Task: estimate the DFT-HSE06 result for AlCdSiN$_3$ (P2$_1$, no. 4) (remark: without LO-TO splitting).
Answer: top zone-centre optical mode 917 cm-1

Q: What does MACE-MPA-0 (machine-learned potential) give for Sn$_3$PdCa$_2$ (Cm, no. 8)?
A: The G$_H$ is 17.80 GPa, the VRH-averaged elastic modulus E is 47.48 GPa, the Poisson's ratio (Hill) is 0.334, the longitudinal acoustic velocity (polycrystalline average) is 3.510 km/s, the polycrystalline transverse sound velocity is 1.752 km/s and the elastic Debye temperature θ$_D$ is 197.8 K.

Q: What does DFT-PBEsol give for MgK$_2$GeS$_4$ (I-42m, no. 121)?
A: The electron band mass is 0.66 m_0.

Q: What does DFT-r2SCAN give for BaWO3 (Pm-3m)?
A: The density of states within about 0.4 eV of the Fermi energy is 0.348 states/eV per atom.

Q: What does DFT-PBEsol give for MgCuAgHfTe4 (I-4)?
A: The G$_H$ is 9.90 GPa, the VRH-averaged elastic modulus E is 27.77 GPa, the max. Γ phonon freq. (computed cell) is 230.4 cm-1, the E$_{mix}$ (ref. MgCu$_2$HfTe$_4$ and MgAg$_2$HfTe$_4$, both I-42m) is -2.492 meV atom⁻¹, the Poisson's ratio (Hill) is 0.403 and the longitudinal acoustic velocity (polycrystalline average) is 3.190 km/s.

Task: estimate the CHGNet 0.3.0 (machine-learned potential) result for VGdO$_4$ (P4/nbm, no. 125) (remark: without LO-TO splitting).
Answer: top zone-centre optical mode 771 cm-1
When VGdO4 (I41/a) is measured, the highest zone-centre phonon is 830 cm⁻¹ (Raman).

Task: estimate the DFT-PBEsol result for AgMgRbTe$_2$ (I-4m2, no. 119) (+1% axial strain along [001] at fixed cross-section).
Answer: computed energy gap 1.4 eV

Task: estimate the SevenNet-0 (machine-learned potential) result for SnLu$_2$MgO$_6$ (R-3, no. 148).
Answer: lowest zone-center optical phonon frequency (negative if imaginary) 111.4 cm-1

Task: estimate the DFT-PBEsol result for SnFe$_9$Si$_2$ (Immm, no. 71).
Answer: average bond length from Si to its 8 closest atoms 2.409 Å

Task: estimate the r2SCANh result for SnSi3 (P3m1) (-3% uniaxial strain along [0001]) (remark: doubtful).
Answer: computed energy gap 0.5 eV

Q: What does DFT-HSE06 give for InCuSr$_2$O$_3$S (P4/nmm, no. 129) ((001) plane strained biaxially by +1.6%, remaining dimensions unchanged)?
A: The lowest zone-center optical phonon frequency (negative if imaginary) is -68.90 cm-1.

Q: What does DFT-HSE06 give for GaBP$_2$ (P-4m2, no. 115) (remark: without LO-TO splitting)?
A: The top zone-centre optical mode is 701 cm-1.

Task: estimate the DFT-PBEsol result for Sn3Pb2Si3 (P3m1).
Answer: lowest zone-center optical phonon frequency (negative if imaginary) 28.50 cm-1

Q: What does MS2 give for Al$_4$InN$_4$As (R3m, no. 160)?
A: The computed energy gap is 0.0 eV.

Task: estimate the SevenNet-l3i5 (machine-learned potential) result for AlCuNi (Amm2, no. 38).
Answer: G$_H$ 50.56 GPa, VRH-averaged elastic modulus E 133.0 GPa, Poisson's ratio (Hill) 0.315, longitudinal acoustic velocity (polycrystalline average) 5.675 km/s, polycrystalline transverse sound velocity 2.949 km/s and elastic Debye temperature θ$_D$ 405.7 K

Task: estimate the DFT-HSE06 result for HgNa$_2$SiS$_3$Se (Cm, no. 8).
Answer: computed min. direct gap 2.627 eV

Task: estimate the DFT-HSE06 result for PtKCsC$_2$ (P3m1, no. 156).
Answer: lattice parameter a 5.487 Å, lattice constant c 5.220 Å, density ρ 4.772 g/cm³, mean NN distance 2.186 Å and average bond length from K to its 9 closest atoms 3.458 Å

Task: estimate the DFT-HSE06 result for TiPtAl2 (Fm-3m).
Answer: magnetic moment per atom 0.6 μB/atom

Task: estimate the CHGNet 0.3.0 (machine-learned potential) result for WMoHg$_2$O$_8$ (C2, no. 5).
Answer: G$_H$ 20.68 GPa, VRH-averaged elastic modulus E 54.57 GPa, max. Γ phonon freq. (computed cell) 823.7 cm-1, E$_{mix}$ (ref. HgWO$_4$ and HgMoO$_4$, both C2/c) -2.324 meV atom⁻¹, Poisson's ratio (Hill) 0.319 and longitudinal acoustic velocity (polycrystalline average) 3.192 km/s

Task: estimate the EAM (force field) result for Al$_2$Cu$_3$PdZr$_2$ (P3m1, no. 156).
Answer: atomic volume 16 Å3/atom

Task: estimate the rSCAN result for Al$_2$CuNiCo (P3m1, no. 156) (sheared by +1.5% between the [0001] and [1-100] axes).
Answer: density of states within about 0.2 eV of the Fermi energy 0.543 states/eV per atom

Q: What does DFT-r2SCAN give for ZnAg$_3$La$_4$ (P4/mmm, no. 123) (at p = 4 GPa)?
A: The atomic volume is 26 Å3/atom.

Q: What does LC-ωPBE give for Ga$_3$AgAs$_2$S$_2$ (P-4m2, no. 115)?
A: The computed min. direct gap is 6.110 eV.

Q: What does PBEsol+SOC give for Gd2Si2O7 (C2/m) (at 20 GPa)?
A: The computed energy gap is 3.5 eV.

Q: What does DFT-HSE06 give for Rh$_3$Sc (P6$_3$/mmc, no. 194)?
A: The computed energy gap is 0.0 eV.

Q: What does DFT (LDA) give for Ga4AlAs2Sb3 (Imm2)?
A: The atomic volume is 26 Å3/atom.

Task: estimate the MN12-SX result for GaAlN2 (Pmmn) (-3% biaxial strain in the (100) plane).
Answer: computed energy gap 4.0 eV

Task: estimate the DFT-PBEsol result for half-Heusler IrTiSb.
Answer: static ε$_r$ 26

Task: estimate the TM result for CdMg (P4/mmm, no. 123).
Answer: computed energy gap 0.0 eV

Task: estimate the r2SCAN+SOC result for Ag2CdSiTe4 (I-42m).
Answer: formation energy -0.2 eV/atom

Q: What does DFT-r2SCAN give for Al$_2$Si$_2$AsP (Cm, no. 8)?
A: The orientationally averaged electronic relative permittivity ε$_r$,∞ is 9.284 and the long-wavelength index of refraction (isotropic average) is 3.047.

Task: estimate the DFT-r2SCAN result for Ca$_4$Po$_3$Te (Pm-3m, no. 221) (biaxially strained by +1.2% in the (001) plane) (remark: without LO-TO splitting).
Answer: top zone-centre optical mode 162 cm-1